| Crystal | Symmetry | Case | Method | Atomic volume [Å^3/atom] | observed |
|---|---|---|---|---|---|
| BeGa₂N₄Si | I-42m | - | MS2 | 10.0 | - |
| CdFeTi₄ | P4/mmm | - | PBEsol | 15.7 | - |
| NiPdZn₁₀ | C2/m | - | LDA | 12.5 | - |
| Li₂RbSb | R3m | - | r2SCAN | 32.5 | - |
| InRuSc₂ | P4/mmm | at 1.5 GPa | r2SCAN | 19.1 | InRuSc2 (P4/mmm) at ambient pressure: volume = 19.23 Å³/atom (293 K, diffraction) |
| Al₂RuW | P4/mmm | - | PBEsol | 14.4 | - |
| Cd₄Co | I4/m | - | vdW-DF3-opt2 | 18.9 | - |
| CuO | P42/mmc | -2.4% uniaxial strain along [001] | r2SCAN | 10.7 | unstrained CuO (C2/c): volume = 9.85 Å³/atom (diffraction) |
| Cl₆K₃Sc | R-3 | - | MACE-MPA-0 (machine-learned potential) | 31.8 | - |
| Ga4AlBN6 | R3 | at 6 GPa | r2SCAN | 9.9 | - |
| SrHfO3 | Cmcm | -1.5% biaxial strain in the (001) plane | PBEsol | 13.0 | - |
| Cu₂MgSe₂SiTe₂ | Fmm2 | - | rVV10+U | 26.0 | - |
| CsLiSe₂Zn | I-4m2 | - | PBEsol+U | 24.8 | - |
| ScZr₃ | P-6m2 | - | mBEEF | 23.5 | - |
| Li₃O₄Rh | Cmmm | +1% biaxial strain in the (010) plane | revPBE0 | 9.1 | - |
| Au₂CdGeSSeTe₂ | Cm | - | PBEsol | 26.8 | - |